Calculated properties

Pd2CuSn4 (space group R-3m), -0.8% biaxial strain in the (10-10) plane | MACE-MPA-0 (machine-learned potential) | lowest optical phonon at the zone centre (negative if imaginary) 46.33 cm⁻¹
ZnPd2Cu (space group Fm-3m) | CHGNet 0.3.0 (machine-learned potential) | volume 14.1 Å³ per atom
AgBa₂IO₂ (space group No. 166) | r²SCAN (remark: doubtful) | hole mass (harmonic mean over directions) 2.797 m_e
ilmenite magnesium titanate, -2.4% uniaxial strain along [1-100] | r²SCAN | volume 10.1 Å³ per atom [measured: unstrained MgTiO3 (R-3): volume = 10.25 Å³/atom (diffraction)]
indium phosphide (space group No. 87), at 0.5 GPa | PBEsol (remark: without LO-TO splitting) | highest zone-center phonon frequency 359 cm⁻¹ [measured: InP (zinc blende (B3), F-43m) at ambient pressure: highest zone-centre phonon = 306.9 cm⁻¹ (confocal micro-Raman)]
Hf2SnSSe5 (space group Cm) | rVV10 | mean distance from Se to its 3 nearest neighbours 2.742 Å
AlAu₂GaMg₂ (space group No. 115) | SCAN (remark: doubtful: it includes the strain energy of another functional's geometry) | energy of mixing from MgAuGa and MgAuAl in the F-43m structure -1.436 meV/atom
KLi₂Sb (space group No. 225) | HSE06 | bulk modulus 27 GPa